We ran DFT-PBEsol on a neutral C interstitial in BaPtP [P213] (24-atom cell, from the pure elements) (remark: doubtful: it includes the strain energy of another functional's geometry) and found that its defect formation energy is 2.61 eV.
We ran HSE06@PBE on ordered Cd₀.₅Zn₀.₅Se₀.₅Te₀.₅(112̄0) [P3m1, No. 156] (8.6 Å film) and found that its electron affinity (EA) is 3.57 eV.
We ran PW91 on ordered Mg₀.₅Zn₀.₅Te(112̄0) [R3m, No. 160] (6.6 Å film) and found that its electron affinity (EA) is 3.59 eV.
When TaW₂N₃(112̄0) [P6̄m2, No. 187] (8.7 Å film) is calculated with DFT-PBE, the vacuum work function is 4.43 eV.
When Cu on a lattice site in Fe (iron) [Fm3̄m, No. 225] (1 in 27) is calculated with DFT-PBEsol (remark: doubtful), the substitution energy is 0.64 eV.
We ran WC on C54 titanium digermanide(100) (6.2 Å film) and found that its vacuum work function is 4.05 eV.
When a 2D sheet of ordered In₀.₇₅Ga₀.₂₅Se₀.₇₅S₀.₂₅ [Cm, No. 8] (2 layers) is calculated with rev-vdW-DF2, the average electron effective mass is 0.17 mₑ.
We ran B3LYP on a neutral N interstitial in willemite-II Si3N4 [I-43d] (28-atom cell) and found that its calculated E_LUMO − E_HOMO is 2.469 eV, its net spin magnetisation per cell is 1 Bohr magnetons and its highest spin magnetic moment among all atomic sites is 0.337 Bohr magnetons.
We ran hybrid DFT (HSE06) on Pb4Hf2TiSnO12 [I4mm] and found that its calculated E_gap is 3.50 eV.
In the lab, LiNbO3 (R3c) shows a = 5.153, c = 13.871 Å (rhombohedral ferroelectric, hexagonal setting, powder X-ray diffraction) and a density of 4.64 g/cm³ (298 K). We ran DFT-PBE on ferroelectric LiNbO3 [R3c] and found that its unit-cell parameter a is 5.186 Å, its length of lattice vector c is 14.00 Å, its mass density is 4.517 g/cm^3, its ⟨d_NN⟩ is 1.924 Å and its average distance from Nb to its 3 nearest neighbors is 1.885 Å.
When vanadium at the Ge position in Zn₂HfGeO₆ [R3, No. 146] (1 in 4) is calculated with DFT-PBEsol, the substitution energy is -1.46 eV.
When FeTi₂S₄ [C2/m, No. 12] is calculated with DFT (r2SCAN), the electronic DOS in a window of about ±0.2 eV centered on the Fermi energy is 0.517 states/eV per atom.
We ran rev-vdW-DF2 on ordered Sn₀.₇₅Ge₀.₂₅O₂ [P2, No. 3] and found that its formation energy referenced to the Pbcn phases of SnO₂ and GeO₂ is 21.34 meV per atom.
In the lab, TiO2 (I41/amd) shows a volume of 11.17 Å³/atom (diffraction). We ran MACE-MPA-0 (machine-learned potential) on anatase TiO2 [I41/amd] and found that its mean atomic volume is 11.8 Å³ per atom.
When GeSb₂SeTe₃ [R3m, No. 160] is calculated with DFT (LDA), the calculated minimum direct band gap is 0.364 eV.
When 2H-SnS2 [P-3m1] is calculated with DFT (LDA), the mean atomic volume is 21.8 Å³ per atom.